MS0 predicts that ZrRuFeSn (space group #216) has a theoretical widest gap near the Fermi level of 0.827 eV and a theoretical gap between filled and empty levels of 0.827 eV. HSE06 predicts that InGa7As2Sb6 (space group #1) has a theoretical widest gap near the Fermi level of 0.626 eV and a theoretical gap between filled and empty levels of 0.626 eV. HSE06 gives Lu2C3N6 (space group #167) a theoretical widest gap near the Fermi level of 5.431 eV and a theoretical gap between filled and empty levels of 5.431 eV. TASK predicts that Ga3AlSe3S (space group P63mc) has a theoretical widest gap near the Fermi level of 2.173 eV and a theoretical gap between filled and empty levels of 2.173 eV. DD-r2SCANH predicts that P incorporated on the N sublattice (site 1 of 4) in Al2B5N7 (space group #5) (dopant: P, 3.57%) has a theoretical widest gap near the Fermi level of 4.949 eV and a theoretical gap between filled and empty levels of 4.949 eV. HSE06 predicts that a neutral H interstitial in Cd3ZnS4 (space group Cc) (32-atom cell) has a theoretical widest gap near the Fermi level of 2.160 eV and a theoretical gap between filled and empty levels of 0.000 eV. HSEsol predicts that Cs2NaTbCl6 (space group #225) (remark: doubtful) has a theoretical widest gap near the Fermi level of 6.200 eV. In experiments on Cs2NaTbCl6 (Fm-3m), the optical gap is 5.08 eV (nanostructure, UV-vis absorption). HSE06 gives Cl incorporated on the Te sublattice (site 3 of 6) in MgCd2Te3 (space group #156) (1 of 18 replaced) a theoretical widest gap near the Fermi level of 1.419 eV and a theoretical gap between filled and empty levels of 0.000 eV.